| crystal | symmetry | system | theory | remark | result | observed |
|---|---|---|---|---|---|---|
| RbGeH | P2$_1$/m | - | r2SCAN+rVV10, quasi-harmonic to first order | - | average Grüneisen parameter at 300 K (r2SCAN) 1.08 | - |
| Rb$_2$AgTaS$_4$ | Fddd | - | HSEsol | - | high-frequency dielectric constant 3.73; lowest optical phonon frequency at Γ -13 cm⁻¹; maximum zone-center phonon frequency with LO-TO splitting 441 cm⁻¹ | - |
| Sc$_2$Ni$_4$Ga$_3$ | Cmce | (1 3 1)-oriented surface, non-spin-polarized | r2SCAN meta-GGA | - | work function 4.26 eV | - |
| GaOF | Pmn2$_1$ | - | AMSET without the carriers' screening of phonons (r2SCAN's bands fitted to HSE06's, with spin-orbit coupling) | - | electron mobility at 600 K (AMSET) 14 cm2/V·s; maximum n-type power factor at 600 K (AMSET) 1.3 μW/(cm K²); AMSET thermopower at n = 10¹⁹ cm⁻³ and T = 600 K -227 μV/K; peak n-type ZT at 600 K with an assumed lattice thermal conductivity 0.07; second-best-axis μ$_n$ at 600 K computed with AMSET 14 cm2/V·s; inverse electron lifetime due to polar phonons in the impurity-free crystal at 600 K 318.1 per ps | - |
| TiGe2O6 | C2/c | - | r2SCAN meta-GGA | - | net magnetization 0.00 μB per atom | - |
| Fe$_9$Ti$_7$O$_{24}$ | P1 | - | r2SCAN+U+rVV10 | - | average volume per atom 10.5 Å³/atom | - |
| KTbS$_2$ | R$\bar{3}$m | - | r2SCAN meta-GGA | - | formation energy from the elements -2.19 eV/atom | - |
| Li$_2$TiO$_3$ | C2/m | element: Ti | harmonic phonons in HSE06 (as a correction to r2SCAN's) | - | per-axis RMS thermal displacement of Ti atoms at 0 K from HSE06 0.0426 Å; per-axis RMS thermal displacement of Ti atoms at 298 K from HSE06 0.08 Å | - |
| Zr$_2$CuGeSi$_3$ | Cmcm | - | r2SCAN meta-GGA | - | average volume per atom 16.3 Å³/atom | - |
| CdInSbTe | Pmn2$_1$ | temperature: 600, bands: hse06, carriers: electrons, doping: 19 | strained cells' levels (r2SCAN, without spin-orbit coupling) | - | deformation potential Ξ of the conduction band 6.2 eV | - |
| CsNO$_3$ | Pmmn | - | r2SCAN+rVV10 | - | average volume per atom 16.8 Å³/atom | CsNO3 (P31): volume = 18.00 Å³/atom (diffraction) |
| Hf$_2$Zn | I4/mmm | - | r2SCAN+rVV10 | - | net magnetization 0.00 μB per atom | - |
| LaAs$_2$ | P2$_1$/c | - | r2SCAN meta-GGA | - | net magnetization 0.00 μB per atom | - |
| ThW$_2$O$_8$ | C2/c | temperature: 300 | DFT (PBEsol) | - | maximum directional κ$_{lat}$ at T = 300 K from the phonon BTE with PBEsol force constants 1.08 W/m·K; average lattice thermal conductivity of the isotopically pure crystal at 300 K (BTE, PBEsol) 0.90 W/m·K; 4ph share of the total scattering rate of heat-carrying phonons in a PBEsol phonon BTE calculation at 300 K 39.8 %; MFP above which phonons contribute half of κ$_L$ at 300 K from the Boltzmann transport equation with PBEsol 1.6 nm; a-axis lattice thermal conductivity at 300 K (BTE, PBEsol) 0.92 W/m·K; b-axis lattice thermal conductivity κ$_{lat}$ at 300 K (PBEsol, phonon BTE) 0.77 W/m·K | - |
| HfMoN2 | P-6m2 | temperature: 300 | Boltzmann equation in r2SCAN | without scattering by electrons; metallic, and in good metals electrons carry most of the heat; the lattice part leaves out scattering by electrons, so may be too high | directionally averaged lattice contribution to the thermal conductivity at 300 K (DFT, r2SCAN) 68.01 W/m·K; worst-direction phonon thermal conductivity k$_{ph}$ at 300 K (Boltzmann transport, r2SCAN) 33.12 W/m·K; max/min LTC anisotropy at 300 K (DFT-r2SCAN + BTE) 2.58 | - |
| PaSc | P4/mmm | - | r2SCAN+rVV10 | - | formation energy from the elements 0.17 eV/atom | - |